DFT results

Rb2MnF5 (P4/mmm) by rMS-RPBEl => maximum atom-resolved spin moment 3.650 μ_B [experiment: ordered moment = 3.3 μB (for Mn, neutron powder diffraction)]